First-principles data

## NaInS2 (P-3m1)
LDA results
conduction-band effective mass: 0.17 m_0

## tetragonal InGa4N5 (#119)
GW (G0W0@HSE06) results
theoretical bandgap: 2.41 eV
observed: InGa4N5 (alloy, P63mc): band gap = 2.58 eV (film, 51 nm, band-edge photoluminescence peak)

## tetragonal Pt2SSe (#115), -1% uniaxial strain along [110]
SG4 results
theoretical bandgap: 0.21 eV

## Ba4SrAu2S2O6 (C2/m)
r²SCAN results
conduction-band effective mass: 0.57 m_0

## cubic Zn3Al (#221)
GGA-PBEsol results
volumetric mass density: 6.281 g/cm³
mean nearest-neighbor separation: 2.753 Å
a-axis length: 3.893 Å
average first-shell bond length around the Zn site: 2.813 Å

## cubic CuS (#216)
OFR2 results
DOS within ~0.2 eV of E_F: 0.817 states/eV per atom
average Fermi velocity: 4.920 10⁵ m/s

## rhombohedral GaAl6As7 (#160)
PET-OMat-S (machine-learned potential) results
remark: without LO-TO splitting
highest phonon wavenumber at q = 0 (without LO–TO splitting): 376 cm-1

## TiGe (Immm)
GGA-PBEsol results
remark: without LO-TO splitting
highest phonon wavenumber at q = 0 (without LO–TO splitting): 323 cm-1

## Ag2Ga2TeSe3 (C2)
r²SCAN results
mean atomic volume: 26.3 Å³ per atom

## rhombohedral ScIn3Se6 (#146), on the lattice of ScIn3S6
r²SCAN results
remark: without LO-TO splitting
highest phonon wavenumber at q = 0 (without LO–TO splitting): 302 cm-1

## Li2CdSnS4 (I-42m), +3% biaxial strain in the (001) plane, other dimensions held
MACE-MPA-0+D3(BJ) (machine-learned potential) results
elastic strain energy: 11.72 meV/atom
avg. in-plane stress (+ = tension): 2.644 GPa

## rhombohedral AuSn2Sb (#166)
r²SCAN results
mean atomic volume: 25.8 Å³ per atom

## VCoSi (F-43m)
TASK results
conduction-band effective mass: 0.39 m_0

## orthorhombic LiSi2P3 (#44), +1.5% shear strain between [001] and [100]
SCAN+rVV10 results
theoretical direct band gap: 0.327 eV

## tetragonal Sr2BaIn (#99)
HSE06 results
mean atomic volume: 47.8 Å³ per atom

## monoclinic AlSbF6 (#12)
SevenNet-0 (machine-learned potential) results
remark: without LO-TO splitting
highest phonon wavenumber at q = 0 (without LO–TO splitting): 562 cm-1